Computed values

Q: What does r2SCAN meta-GGA give for cubic Li2LuAg [F-43m, cubic]?
A: The volume per atom is 19.9 Å3/atom.

Task: estimate the r2SCAN meta-GGA result for tetragonal Ba2PdO2Cl2 [I4/mmm, tetragonal].
Answer: volume per atom 20.7 Å3/atom

Task: estimate the r2SCAN meta-GGA result for orthorhombic CeIr5Ge2 [Immm, orthorhombic].
Answer: volume per atom 16.6 Å3/atom

Q: What does r²SCAN+rVV10 give for trigonal Mg2H2O [P-3m1, trigonal]?
A: The volume per atom is 9.9 Å3/atom.

Task: estimate the DFT (PBE) result for rhombohedral Th2AsI2 [R-3m, rhombohedral].
Answer: volume per atom 37.2 Å3/atom

Task: estimate the r2SCAN meta-GGA result for GdOCl [P4/nmm].
Answer: volume per atom 17.4 Å3/atom

In experiments on Cu2(OH)3Cl (P21/m), the volume is 10.92 Å³/atom (diffraction).
Task: estimate the r²SCAN+rVV10 result for Cu2(OH)3Cl [P21/m].
Answer: volume per atom 10.7 Å3/atom

Experimentally, Zr2Si (I4/mcm) has a volume of 19.29 Å³/atom (diffraction).
Task: estimate the r2SCAN meta-GGA result for Zr2Si [I4/mmm].
Answer: volume per atom 19.5 Å3/atom

Measurements on TiFe2 (P63/mmc) find a volume of 13.00 Å³/atom (diffraction).
Q: What does r2SCAN meta-GGA give for C14 Laves phase TiFe2 [P6_3/mmc, hexagonal] (nonmagnetic calculation)?
A: The volume per atom is 11.9 Å3/atom.

Q: What does r2SCAN meta-GGA give for K3AlZrBr10 [R3m]?
A: The volume per atom is 41.7 Å3/atom.

Q: What does r²SCAN+rVV10 give for monoclinic Pb2PtBr6 [P2_1/c, monoclinic]?
A: The volume per atom is 30.7 Å3/atom.

Task: estimate the r²SCAN+U result for rhombohedral NiV2F12 [R-3, rhombohedral].
Answer: volume per atom 12.5 Å3/atom

As measured, CoV2O6 (C2) has a volume of 11.12 Å³/atom (diffraction).
Task: estimate the r²SCAN+U result for monoclinic CoV2O6 [C2/c, monoclinic].
Answer: volume per atom 20.9 Å3/atom

Q: What does r2SCAN meta-GGA give for Gd3ZrSbAs3 [Pm-3m]?
A: The volume per atom is 25.3 Å3/atom.

Q: What does r²SCAN+rVV10 give for tetragonal NaNi2GeAs [P4/nmm, tetragonal]?
A: The volume per atom is 15.7 Å3/atom.

Q: What does rVV10 give for triclinic IBr2Cl5 [P1, triclinic]?
A: The volume per atom is 30.4 Å3/atom.

Task: estimate the DFT (PBE) result for orthorhombic ThIrAs [Pnma, orthorhombic] (nonmagnetic calculation).
Answer: volume per atom 21.3 Å3/atom

Task: estimate the r2SCAN meta-GGA result for tetragonal MoOs6Si3 [P4mm, tetragonal].
Answer: volume per atom 13.3 Å3/atom

Task: estimate the r²SCAN+rVV10 result for orthorhombic K3NbO2(O2)2 [Fmm2, orthorhombic].
Answer: volume per atom 16.4 Å3/atom

Task: estimate the r2SCAN meta-GGA result for hexagonal RaBa3Ta2O9 [P-6, hexagonal].
Answer: volume per atom 18.1 Å3/atom

Measurements on Ag3O (P-31m) find a volume of 15.16 Å³/atom (diffraction).
Q: What does r2SCAN meta-GGA give for Ag3O [P-31m]?
A: The volume per atom is 15.2 Å3/atom.

Measurements on SrAg4Sb2 (R-3m) find a volume of 23.19 Å³/atom (295 K, diffraction).
Task: estimate the r2SCAN meta-GGA result for SrAg4Sb2 [R-3m].
Answer: volume per atom 23.6 Å3/atom

Task: estimate the DFT (PBE) result for HfOS [P213].
Answer: volume per atom 15.6 Å3/atom

Q: What does r2SCAN meta-GGA give for rhombohedral ReP2O7 [R-3, rhombohedral]?
A: The volume per atom is 13.7 Å3/atom.